Formula  Space group  measured  Theory  Formation energy from the elements [eV atom⁻¹]
C6H6N2O2  P21/c  -  r2SCAN+rVV10  -0.30
Pd12Ag5Au  C2/m  -  DFT (r2SCAN)  -0.04
Nb2WMn  P4/mmm  -  DFT (r2SCAN)  0.04
Cs2NaInP2  Ibam  -  r2SCAN+rVV10  -0.62
CsNiH3  P6_3/mmc  -  DFT (r2SCAN)  -0.26
PtSn  Pnma  PtSn (P63/mmc): formation enthalpy = -117.2 kJ/mol (298 K, direct calorimetry)  DFT (r2SCAN)  -0.53
Ca7Sb3N2  I4/mmm  -  r2SCAN+rVV10  -1.26
CuFeRhO4  C222_1  -  r2SCAN+U  -1.17
Rb2KZnCl5  I4/mcm  -  r2SCAN+rVV10  -2.04
NbPdGe  Pnma  -  DFT (r2SCAN)  -0.52
Pd3Ag6Au2  P-1  -  DFT (r2SCAN)  -0.09
Sr8As5Cl  I-4  -  r2SCAN+rVV10  -1.56
BeCr2PaO6  P1  -  r2SCAN+U  -2.70
LiRh3Cd4  I4/mmm  -  DFT (r2SCAN)  -0.23
Mg6Ag5Au  Cmmm  -  DFT (r2SCAN)  -0.28
La2PtSi3  P6/mmm  -  DFT (r2SCAN)  -1.10